Simulation summary

Calculations on Ba₃SrNb₂O₉ (barium strontium niobium oxide) (P3̄m1) with MACE-MPA-0+D3(BJ) (machine-learned potential) yield a volume per atom of 16.0 Å^3/atom. Experiment gives Ba3SrNb2O9 (P63/mmc) a volume of 16.33 Å³/atom (diffraction). Calculations on P substituting for O (site 2 of 2) in SrHfO3 (Pnma) (8.33% P) with DFT (PBE) yield a theoretical largest spacing between adjacent energy levels near the Fermi level of 2.693 eV and a theoretical HOMO-LUMO energy gap ΔEHL of 0.000 eV. Measurements on SrHfO3 (Pnma) find a band gap of 6.1 eV (film, spectroscopic ellipsometry). Calculations on an ordered ZnS₀.₅Se₀.₅(112̄0) slab (R3m) (5.9 Å film) with DFT (PBE) yield a surface energy γ of 0.37 J/m². With rev-vdW-DF2, we obtain for a sheet of SnBiSbTe4 (R3m) (1 layer) a ΔHf of -0.16 eV/atom. With DFT (PBE), we obtain for a (110)-oriented surface of Y₂PtZn intermetallic (P4/mmm) (5.0 Å film) a N(E) within ~0.2 eV of EF of 0.951 states/eV per atom. Calculations on a neutral monovacancy (V_Si) (site 1 of 4) in Si (P1̄) (32-atom cell, from the pure elements) with DFT (PBEsol) yield a formation energy E_f of 2.85 eV. Calculations on Cu substituting for Ir in Mn2IrCoGe2 (P-6m2) (1 in 6) with DFT (r2SCAN) (remark: doubtful: it includes the strain energy of another functional's geometry) yield an energy of substitution of 0.70 eV. Calculations on a neutral missing Co atom (V_Co) in CoNiGe₂ (cobalt nickel germanide) (Pmn2₁) (32-atom cell, from the pure elements) with PET-OMat-S (machine-learned potential) yield a formation energy E_f of 1.03 eV. With PET-OMat-S (machine-learned potential), we obtain for neutral antisite N on the Al sublattice (N_Al) in ordered Al₀.₅Ga₀.₅N (P3m1) (36-atom cell, from the pure elements) a formation energy E_f of 8.86 eV. Calculations on Mg substituting for Sc in Sc4Ir7Si6 (Im-3m) (1 in 8) with PET-OMAD-S (machine-learned potential) yield an energy of substitution of 1.80 eV. With DFT (LDA), we obtain for a rock-salt MgSe(001) slab (5.4 Å film) a surface energy γ of 0.42 J/m². Calculations on Fe substituting for Ru in ThRu2B2 (Fddd) (12.5% Fe) with DFT (PBEsol) yield a N(E) within ~0.4 eV of EF of 0.388 states/eV per atom. With DFT (LDA), we obtain for a sheet of WSeTe (Imm2) (1 layer) a theoretical energy gap of 1.21 eV. With SevenNet-0 (machine-learned potential), we obtain for the (010) surface of Sc2Pt3Si2 (Pbam) (4.3 Å film) a surface energy γ of 1.29 J/m². Calculations on CrB-type VB (Cmcm) with SevenNet-0 (machine-learned potential) yield a ΔHf of -0.87 eV/atom. When it is measured, the formation enthalpy is -138.49 kJ/mol (298 K). With MACE-MPA-0 (machine-learned potential), we obtain for the (100) surface of CoCu4 (C2/m) (11.0 Å film) a surface energy γ of 1.64 J/m².